[r²SCAN] PbFCl-type strontium fluorochloride: effective isotropic shear modulus μ = 27.6 GPa, tensile modulus (isotropic) = 70.8 GPa, isotropic Poisson ratio ν = 0.283, C11 = 94.6 GPa, C12 = 28.7 GPa, C13 = 41.9 GPa; vs lab value: C11 93.8 GPa (ultrasonic and Brillouin scattering), C12 29.6 GPa (ultrasonic and Brillouin scattering)
[SCAN] tetragonal thallium indium ditelluride: formation enthalpy = -0.4 eV per atom
[PBE+D3] GaSb (gallium antimonide): effective isotropic shear modulus μ = 30.7 GPa, tensile modulus (isotropic) = 76.6 GPa, isotropic Poisson ratio ν = 0.247, C11 = 78.7 GPa, C12 = 36.4 GPa, C13 = 36.4 GPa; vs lab value: shear modulus 34.2 GPa (isotropic average of measured elastic constants), Young's modulus 76 GPa (sphalerite), Poisson's ratio 0.3 (sphalerite), C11 88.39 GPa (298 K, ultrasonic wave velocities), C12 40.4 GPa (ZnS type, single crystal, adiabatic)
[HSE] half-Heusler TiCoSn: total magnetic moment per atom = 0.3 μB/atom; vs lab value: saturation moment per atom 0.119 μB (C1_b half-Heusler)
[vdW-DF2] CuNb3O8 (space group P21/c, #14): formation enthalpy = -2.7 eV per atom
[MS2] B1 barium sulfide: unit cell dimension a = 6.404 Å; vs lab value: a = 6.35 Å (rock salt, 298 K)
[r2SCAN+D4] Y-211 (Y211) (remark: in its own antiferromagnetic order): total magnetic moment per atom = 0.0 μB/atom
[HSE06+D3] spinel manganese thiochromite (remark: D3 may have made this false): calculated direct band gap = 2.58 eV